DFT results

ordered In0.5Al0.5N (space group P3m1), +0.5% biaxial strain in the (11-20) plane / DD-PBE0 / computed bandgap energy 1.99 eV [experimental value: In0.5Al0.5N (alloy, wurtzite, P63mc): optical gap = 2.56 eV (film, sputtered on sapphire, degenerate n-type 10^20-10^21 cm-3, Burstein-Moss shifted)]
Sn2SSeTe2 (space group C2) / DFT-PBEsol / V/N 30.0 Å3/atom
Y4Ge2Br3Cl (space group Cm) / r²SCAN+D3(BJ) / enthalpy of formation -1.87 eV per atom
TiPtSSe3 (space group P3m1) / r²SCAN+D3(BJ) / V/N 21.3 Å3/atom
TiV2Si2C5 (space group P3m1) / DFT (LDA) / V/N 10.9 Å3/atom
Hf2S (space group P-3m1) / DFT-r2SCAN / basal-plane resistivity due to electron-phonon scattering at 300 K 30.37 μΩ·cm / e-ph resistivity at 300 K (I ∥ c) 14.95 μΩ·cm / dimensionless electron–phonon coupling λ_el-ph 0.212 / electron MFP at 300 K 11.93 nm
V2Se3 (space group R-3c) / DFT-PBEsol (remark: not the ground state; doubtful; without LO-TO splitting) / highest phonon wavenumber at q = 0 (without LO–TO splitting) 303 cm-1
NbRh2Al3 (space group P4/mmm) / PET-MAD-S 1.6 (machine-learned potential) / frequency of the lowest Γ-point optical mode (negative values denote imaginary frequencies) 111.0 cm-1
ScGaAl2N4 (space group Cm), -1% uniaxial strain along [001] / DFT-HSE06 / computed bandgap energy 4.39 eV
V3CN2 (space group Amm2), on the lattice of Ta3CN2 / DFT-HSE06 / DOS within ~0.2 eV of E_F 0.214 states/eV per atom
ScCdGaAl (space group Pmmm) / DFT-r2SCAN / DOS within ~0.2 eV of E_F 0.301 states/eV per atom / average v_F 8.096 10⁵ m/s
CO2 (space group C2) / DFT-r2SCAN / enthalpy of formation -0.92 eV per atom
Ga2CO (space group R-3m) / r²SCAN50 / computed bandgap energy 2.94 eV
BiNbO4 (space group C2) / vdW-DF2 / computed smallest valence-to-conduction band gap at the same k-point 3.345 eV [experimental value: BiNbO4 (P-1): band gap = 3.36 eV (powder, diffuse reflectance)]
MoC (space group Cmcm) / r²SCAN+SOC / V/N 11.3 Å3/atom
ZrPtPd2 (space group P4/mmm) / mBEEF / V/N 15.7 Å3/atom
W2N (space group P63/mmc) / WC / DOS within ~0.2 eV of E_F 0.632 states/eV per atom
dhcp Pd, -0.8% uniaxial strain along [11-20] / DFT-HSE06 / computed bandgap energy 0.00 eV [experimental value: unstrained Pd (Fm-3m): band gap = 0 eV (a metal, no gap)]
CdPbBr6 (space group R-3) / DFT-HSE06 / electron band mass 0.39 mₑ
2H delafossite AgAlO2, +2% biaxial strain in the (0001) plane, other dimensions held / DFT-HSE06 / computed bandgap energy 2.84 eV [experimental value: AgAlO2 (Pna21): optical gap = 2.8 eV (give or take 0.1, at an unstated temperature, by diffuse reflectance, on a powder)]
MgZn3Se2Te2 (space group Pm) / DFT-HSE06 (remark: without LO-TO splitting) / highest phonon wavenumber at q = 0 (without LO–TO splitting) 278 cm-1
Ba3MgCd2O6 (space group C2) / DFT-PBEsol / bulk elastic modulus 74 GPa
Ge (space group Pbam) / r²SCAN+rVV10 / V/N 23.5 Å3/atom [experimental value: Ge (Fd-3m): volume = 22.63 Å³/atom (298 K, diffraction)]
PbFCl-type LaSF / DFT-PBEsol / frequency of the lowest Γ-point optical mode (negative values denote imaginary frequencies) 90.07 cm-1 / direction-averaged lattice contribution to the thermal conductivity at 300 K 4.915 W m⁻¹ K⁻¹ / phonon thermal conductivity κ_ph in the plane normal to c at 300 K 5.064 W m⁻¹ K⁻¹ / κ_ph ∥ c at 300 K 4.618 W m⁻¹ K⁻¹ / lattice thermal conductivity (κ_xx + κ_yy + κ_zz)/3 at 300 K with one isotope per element 4.921 W m⁻¹ K⁻¹
pyrite-type GeN2 (space group Pa-3), +1.5% biaxial strain in the (001) plane / r²SCAN+D3(BJ) / static relative permittivity 15.4
H3BOF4 (space group P-1), at 4.5 GPa / HSE06+D3(BJ) / V/N 7.9 Å3/atom [experimental value: H3BOF4 (P-1) at ambient pressure: volume = 9.84 Å³/atom (diffraction)]
MgCdHgZnTe4 (space group Pm) / GW (G0W0 from r²SCAN) / computed smallest valence-to-conduction band gap at the same k-point 1.705 eV
LaTiTaO6 (space group P-31c), +1% biaxial strain in the (0001) plane, other dimensions held / DFT-PBEsol / frequency of the lowest Γ-point optical mode (negative values denote imaginary frequencies) -30.11 cm-1 / direction-averaged optical dielectric constant 4.988 / long-wavelength index of refraction (isotropic average) 2.233 / optical birefringence (extraordinary minus ordinary) -0.247
BaCa2Pb3S6 (space group C2/m) / DFT-HSE06 / computed smallest valence-to-conduction band gap at the same k-point 2.349 eV
Ta4Au (space group Fmmm) / DFT (LDA) / DOS within ~0.4 eV of E_F 0.937 states/eV per atom
CoNiAl2 (space group Cm) / DFT-PBEsol / frequency of the lowest Γ-point optical mode (negative values denote imaginary frequencies) 153.4 cm-1 / dimensionless electron–phonon coupling λ_el-ph 0.237 / electron MFP at 300 K 9.390 nm
Ti2PtPd (space group Cmmm) / EAM (force field) / frequency of the lowest Γ-point optical mode (negative values denote imaginary frequencies) 58.99 cm-1